First-principles data

rhombohedral bismuth iodide, nanosheet, 2 layers
functional: HSE06
calculated direct gap Eg,dir: 3.176 eV
observed: bulk BiI3 (R-3): smallest direct gap = 1.96 eV (single crystal, spectroscopic ellipsometry)

BaPbTi2O6 (space group I4mm), N substituting for O (next to 1 Ti), 1 in 18
functional: PBE
a-axis length: 5.513 Å
unit cell dimension c: 9.221 Å
average distance from the dopant site to its nearest neighbor: 1.848 Å
change in average atomic volume: -0.316 %